DFT results

When ThIrCd (P-62m) is calculated with MACE-MPA-0 (machine-learned potential), the volume is 22.6 Å^3/atom.
When ZrO2 (P42/nmc) (-2.4% biaxial strain in the (001) plane) is calculated with rigid-ion Morse (force field) (remark: doubtful), the volume is 10.6 Å^3/atom. In the lab, unstrained ZrO2 (P42/nmc) shows a volume of 11.16 Å³/atom (diffraction).